DFT (PBE) gives ordered Sc₀.₇₅In₀.₂₅N (space group Pm3̄m) a lattice parameter along the a axis of 4.564 Å, a calculated density of 5.339 g/cm³ and an average nearest-neighbor distance ⟨d_NN⟩ of 2.282 Å.

DFT (PBE) gives Li₂TaNbO₆ (space group P4/m) a lattice parameter along the a axis of 5.420 Å, a c lattice constant of 3.940 Å, a calculated density of 5.506 g/cm³ and an average nearest-neighbor distance ⟨d_NN⟩ of 2.065 Å.

r2SCAN meta-GGA gives Sr₄CuCoN₄ (space group C2/m) ((001) in-plane biaxial strain of +0.5%) a lattice parameter along the a axis of 13.18 Å, a cell parameter along the b axis of 3.853 Å, a c lattice constant of 7.587 Å, a calculated density of 4.786 g/cm³, an average nearest-neighbor distance ⟨d_NN⟩ of 2.090 Å and a distance from cobalt to the closest atom in its first coordination shell of 1.670 Å.

DFT (PBEsol) gives ZrMoN₂ (space group P3̄m1) ((112̄0) in-plane biaxial strain of -1.5%) a lattice parameter along the a axis of 2.912 Å, a c lattice constant of 5.720 Å, a calculated density of 8.397 g/cm³, an average nearest-neighbor distance ⟨d_NN⟩ of 2.189 Å, a distance from molybdenum to the closest atom in its first coordination shell of 2.164 Å and a longest Mo–X distance (X = first-shell neighbor) of 2.169 Å.

DFT (PBEsol) gives TaVO5 (space group P2/m) a lattice parameter along the a axis of 3.823 Å, a cell parameter along the b axis of 3.659 Å, a c lattice constant of 12.51 Å, a calculated density of 5.931 g/cm³, an average nearest-neighbor distance ⟨d_NN⟩ of 1.825 Å and a β (conventional cell) of 93.60 degrees.

DFT (PBE) gives ordered Ta₀.₈₇₅Nb₀.₁₂₅ (space group Im3̄m) a lattice parameter along the a axis of 6.638 Å, a calculated density of 15.44 g/cm³ and an average nearest-neighbor distance ⟨d_NN⟩ of 2.874 Å.

DFT-LDA predicts that AgCu₅Sn₂ (space group Pm) (uniaxial strain ∥ [100]: -0.75%) has a lattice parameter along the a axis of 4.792 Å, a cell parameter along the b axis of 4.292 Å, a c lattice constant of 5.498 Å, a calculated density of 9.737 g/cm³, an average nearest-neighbor distance ⟨d_NN⟩ of 2.600 Å and a distance from silver to the closest atom in its first coordination shell of 2.623 Å.

DFT (PBE) predicts that EuSrHfZrO₆ (space group F4̄3m) (6 GPa) has a lattice parameter along the a axis of 8.210 Å, a calculated density of 7.266 g/cm³, an average nearest-neighbor distance ⟨d_NN⟩ of 2.217 Å, a distance from zirconium to the closest atom in its first coordination shell of 2.061 Å, a longest Zr–X distance (X = first-shell neighbor) of 2.061 Å and a relative change in volume ΔV/V_0 of -3.420 %.

DFT (PBEsol) predicts that LiScN₂Cl₂ (space group P2₁/c) has a lattice parameter along the a axis of 5.175 Å, a cell parameter along the b axis of 6.421 Å, a c lattice constant of 7.062 Å, a calculated density of 2.153 g/cm³, an average nearest-neighbor distance ⟨d_NN⟩ of 1.914 Å and a β (conventional cell) of 97.59 degrees.

DFT (PBEsol) gives TiRuIrAl (space group P4mm) (+1.2% biaxial strain in the (110) plane) a lattice parameter along the a axis of 3.042 Å, a c lattice constant of 6.055 Å, a calculated density of 10.91 g/cm³, an average nearest-neighbor distance ⟨d_NN⟩ of 2.593 Å, a distance from titanium to the closest atom in its first coordination shell of 2.577 Å and a longest Ti–X distance (X = first-shell neighbor) of 3.113 Å.

PBE+D3(BJ) gives rhombohedral tungsten disulphide (1 GPa) a lattice parameter along the a axis of 3.149 Å, a c lattice constant of 17.86 Å, a calculated density of 8.056 g/cm³, an average nearest-neighbor distance ⟨d_NN⟩ of 2.404 Å, a distance from tungsten to the closest atom in its first coordination shell of 2.404 Å and a longest W–X distance (X = first-shell neighbor) of 2.405 Å. In the lab, WS2 (3R, R3m) at ambient pressure shows a = 3.162, c = 18.35 Å and a density of 7.73 g/cm³.

DFT (PBEsol) gives calcium ferrite (CaFe₂O₄) (space group Cmcm) (uniaxial strain ∥ [001]: -1%) a lattice parameter along the a axis of 3.068 Å, a cell parameter along the b axis of 9.567 Å, a c lattice constant of 9.635 Å, a calculated density of 5.067 g/cm³, an average nearest-neighbor distance ⟨d_NN⟩ of 1.976 Å and a distance from oxygen to the closest atom in its first coordination shell of 1.877 Å. Experiment gives unstrained CaFe2O4 (Pnma) a density of 4.68 g/cm³.

r2SCAN meta-GGA predicts that Mg₂CdZnSe₄ (space group P4/mmm) ((110) in-plane biaxial strain of -1.5%) has a lattice parameter along the a axis of 5.490 Å, a c lattice constant of 5.428 Å, a calculated density of 5.506 g/cm³, an average nearest-neighbor distance ⟨d_NN⟩ of 2.714 Å, a distance from selenium to the closest atom in its first coordination shell of 2.714 Å and a longest Se–X distance (X = first-shell neighbor) of 2.745 Å.

PBE+D3(BJ) gives β-titanium tribromide a lattice parameter along the a axis of 6.553 Å, a c lattice constant of 5.894 Å, a calculated density of 4.358 g/cm³, an average nearest-neighbor distance ⟨d_NN⟩ of 2.559 Å, a distance from titanium to the closest atom in its first coordination shell of 2.559 Å and a longest Ti–X distance (X = first-shell neighbor) of 2.559 Å. When it is measured, a = 6.595, c = 6.095 Å (powder). When TiBr3 (R-3) is measured, the density is 4.4 g/cm³.

DFT (PBEsol) gives BWO (Bi₂WO₆) (space group Aea2) (uniaxial strain ∥ [001]: -0.8%) a lattice parameter along the a axis of 5.481 Å, a cell parameter along the b axis of 16.50 Å, a c lattice constant of 5.432 Å, a calculated density of 9.436 g/cm³, an average nearest-neighbor distance ⟨d_NN⟩ of 1.998 Å and a distance from tungsten to the closest atom in its first coordination shell of 1.804 Å. In experiments on Bi2WO6 (Aea2), a = 5.461 Å (nanostructure, powder XRD, on the paper's own axes). In experiments on unstrained Bi2WO6 (Pca21), the density is 9.5 g/cm³.

DFT (PBE) predicts that ordered In₀.₇₅Ga₀.₂₅As (space group Amm2) has a lattice parameter along the a axis of 4.299 Å, a cell parameter along the b axis of 8.607 Å, a c lattice constant of 12.17 Å, a calculated density of 5.263 g/cm³, an average nearest-neighbor distance ⟨d_NN⟩ of 2.590 Å and a distance from indium to the closest atom in its first coordination shell of 2.639 Å.